{"formula": "Cs1 I5 Rb4", "sg": "Immm", "xc": "GGA-PBEsol", "theoretical largest gap near EF [eV]": 3.798, "theoretical energy separation between the highest filled and lowest empty states [eV]": 3.798}
{"formula": "KIO3 (potassium iodate)", "sg": "R3", "case": "neutral missing O atom (v_{O}) (site 3 of 4), 40-atom cell", "xc": "DSH", "theoretical largest gap near EF [eV]": 4.895, "theoretical energy separation between the highest filled and lowest empty states [eV]": 4.895, "lab value": "undoped KIO3 (P1): optical gap 4.02 eV (single crystal, 298 K, optical absorption edge)"}
{"formula": "ilmenite-type zinc tin trioxide", "case": "Co incorporated on the Zn sublattice (Co_{Zn}), 25% Co", "xc": "mBJ", "theoretical largest gap near EF [eV]": 2.540, "theoretical energy separation between the highest filled and lowest empty states [eV]": 2.540, "lab value": "undoped ZnSnO3 (R-3): band gap 3.7 eV (powder, optical absorption)"}
{"formula": "Pb2HfTiO6", "sg": "Cm", "xc": "HLE17", "theoretical largest gap near EF [eV]": 2.877, "theoretical energy separation between the highest filled and lowest empty states [eV]": 2.877}
{"formula": "Cd1 Se4 Te2 Zn5", "sg": "Cm", "xc": "evGW0@r2SCAN", "theoretical largest gap near EF [eV]": 1.752, "theoretical energy separation between the highest filled and lowest empty states [eV]": 1.752}
{"formula": "Ge2 Se8 Si1 Sn1", "sg": "P-4", "case": "Bi incorporated on the Se sublattice (Bi_{Se}) (next to 1 Ge and 1 Si), 1 in 16", "xc": "PBEsol+D3(BJ)", "theoretical largest gap near EF [eV]": 0.639, "theoretical energy separation between the highest filled and lowest empty states [eV]": 0.000}
{"formula": "Bi2 In1 O6 Sc1", "sg": "R3", "case": "Cd incorporated on the Sc sublattice (Cd_{Sc}), 25% Cd", "xc": "HSE", "theoretical largest gap near EF [eV]": 2.694, "theoretical energy separation between the highest filled and lowest empty states [eV]": 1.182, "net spin magnetisation per cell [μB]": 1, "maximum site-projected spin moment [μB]": 0.189}
{"formula": "Ag1 O7 P2 Sc1", "sg": "C2", "case": "As incorporated on the P sublattice (As_{P}), 1 in 6", "xc": "HSE", "theoretical largest gap near EF [eV]": 4.548, "theoretical energy separation between the highest filled and lowest empty states [eV]": 4.548}
{"formula": "La2 O6 Ru1 Sr1", "sg": "R-3", "case": "neutral Sr antisite on the La site (Sr_{La}), 30-atom cell", "xc": "GW (G₀W₀@r2SCAN)", "remark": "doubtful", "theoretical largest gap near EF [eV]": 1.919, "theoretical energy separation between the highest filled and lowest empty states [eV]": 1.341}
{"formula": "As1 Ga2 In2 P3", "sg": "P1", "xc": "GW (G₀W₀@r2SCAN)", "theoretical largest gap near EF [eV]": 1.213, "theoretical energy separation between the highest filled and lowest empty states [eV]": 1.213}
{"formula": "Pt4 Sb4 Zr3", "sg": "I-42m", "case": "neutral Zr antisite on the Sb site (Zr_{Sb}) (4-fold site), 33-atom cell", "xc": "r²SCAN", "theoretical largest gap near EF [eV]": 0.689, "theoretical energy separation between the highest filled and lowest empty states [eV]": 0.000}
{"formula": "I2 O1 Ta1", "case": "neutral missing I atom (v_{I}) (site 1 of 2) in a sheet, 32-atom cell", "xc": "LDA", "theoretical largest gap near EF [eV]": 0.844, "theoretical energy separation between the highest filled and lowest empty states [eV]": 0.000}
{"formula": "Sr3WO6", "sg": "P21/c", "xc": "GW (G₀W₀@r2SCAN)", "theoretical largest gap near EF [eV]": 4.988, "theoretical energy separation between the highest filled and lowest empty states [eV]": 4.988}
{"formula": "Ga1 Li1 S4 Zn2", "sg": "I-42m", "xc": "AM05", "theoretical largest gap near EF [eV]": 2.686, "theoretical energy separation between the highest filled and lowest empty states [eV]": 2.686}
{"formula": "Be1 Se2 Zn1", "sg": "Cm", "xc": "HSE12", "theoretical largest gap near EF [eV]": 3.825, "theoretical energy separation between the highest filled and lowest empty states [eV]": 3.825}
{"formula": "CaSiF6 (calcium fluosilicate)", "sg": "R-3", "case": "neutral missing Si atom (v_{Si}), 32-atom cell", "xc": "HSE", "theoretical largest gap near EF [eV]": 5.822, "theoretical energy separation between the highest filled and lowest empty states [eV]": 3.340, "net spin magnetisation per cell [μB]": 4, "maximum site-projected spin moment [μB]": 0.609}
{"formula": "Ge1 La2 Mg1 O6", "sg": "R-3", "case": "Ag incorporated on the Mg sublattice (Ag_{Mg}), 1 in 4", "xc": "GGA-PBEsol", "theoretical largest gap near EF [eV]": 3.054, "theoretical energy separation between the highest filled and lowest empty states [eV]": 0.000}
{"formula": "MgLaNO", "sg": "Pmc21", "case": "neutral N vacancy, 32-atom cell", "xc": "HSE", "theoretical largest gap near EF [eV]": 0.905, "theoretical energy separation between the highest filled and lowest empty states [eV]": 0.905, "net spin magnetisation per cell [μB]": 1, "maximum site-projected spin moment [μB]": 0.035}
{"formula": "Al4GeSiO10", "sg": "Amm2", "case": "neutral Al vacancy (site 1 of 2), 48-atom cell", "xc": "r²SCAN", "theoretical largest gap near EF [eV]": 3.808}
{"formula": "KMoPO5Cl", "sg": "P4/nmm", "case": "Si substituting for P, 1 in 4", "xc": "HISS", "remark": "doubtful", "theoretical largest gap near EF [eV]": 2.700}
{"formula": "Al4 Ga4 Se7 Te1", "sg": "P3m1", "xc": "rVV10", "theoretical largest gap near EF [eV]": 0.657, "theoretical energy separation between the highest filled and lowest empty states [eV]": 0.657}
{"formula": "Al3 Ga1 In2 P6", "sg": "Pm", "xc": "HSE", "theoretical largest gap near EF [eV]": 2.202, "theoretical energy separation between the highest filled and lowest empty states [eV]": 2.202}
{"formula": "Zn6S3Se2Te", "sg": "Cm", "xc": "GGA-PBEsol", "theoretical largest gap near EF [eV]": 0.994, "theoretical energy separation between the highest filled and lowest empty states [eV]": 0.994}
{"formula": "1:2 ordered perovskite barium magnesium tantalum oxide", "case": "Mo incorporated on the Ta sublattice (Mo_{Ta}), 1 in 6", "xc": "DD-RSH-CAM", "remark": "doubtful", "theoretical largest gap near EF [eV]": 3.353}
{"formula": "Pb8 S5 Se3", "sg": "Pmm2", "case": "neutral Se interstitial (Se_{i}), 32-atom cell", "xc": "GW (G₀W₀@r2SCAN)", "theoretical largest gap near EF [eV]": 0.642, "theoretical energy separation between the highest filled and lowest empty states [eV]": 0.642}
{"formula": "CdSn3Zn2O6", "sg": "Pm", "case": "neutral Zn vacancy (4-fold site), 24-atom cell", "xc": "GW (G₀W₀@PBEsol)", "theoretical largest gap near EF [eV]": 1.236, "theoretical energy separation between the highest filled and lowest empty states [eV]": 1.236}
{"formula": "ScO2", "sg": "C2/m", "case": "As substituting for O (next to 4 Sc), 1 in 16", "xc": "r²SCAN", "remark": "doubtful", "theoretical largest gap near EF [eV]": 1.203}
{"formula": "YI3 (yttrium triiodide)", "case": "neutral missing I atom (v_{I}) (2-fold site) in a sheet, 32-atom cell", "xc": "r²SCAN", "theoretical largest gap near EF [eV]": 1.730, "theoretical energy separation between the highest filled and lowest empty states [eV]": 0.627}
{"formula": "Al4 Ga1 N8 Sc3", "sg": "Cm", "case": "neutral Cu at an interstitial site (Cu_{i}), 32-atom cell", "xc": "HSE", "theoretical largest gap near EF [eV]": 2.924, "theoretical energy separation between the highest filled and lowest empty states [eV]": 0.000}
{"formula": "gamma-indium(II) selenide", "case": "Sr incorporated on the In sublattice (Sr_{In}) (site 1 of 2), 1 in 14", "xc": "HSE06+D3(BJ)", "theoretical largest gap near EF [eV]": 0.492, "theoretical energy separation between the highest filled and lowest empty states [eV]": 0.000, "lab value": "undoped InSe (γ, R3m): band gap 1.25 eV (single crystal, 298 K, PL peak energy, exfoliated multilayer flake about 20 nm thick, photoluminescence)"}
{"formula": "Cl5 Cs4 Tl1", "sg": "I4", "xc": "r2SCAN+D4", "theoretical largest gap near EF [eV]": 4.657, "theoretical energy separation between the highest filled and lowest empty states [eV]": 4.657}
{"formula": "Ga3 S1 Se1 Te1", "case": "Cd incorporated on the Ga sublattice (Cd_{Ga}) (next to 1 Ga and 3 Se) in a sheet, 1 in 18", "xc": "r²SCAN", "remark": "doubtful: the k-mesh, or the interpolation on it, may be too coarse", "theoretical largest gap near EF [eV]": 1.845}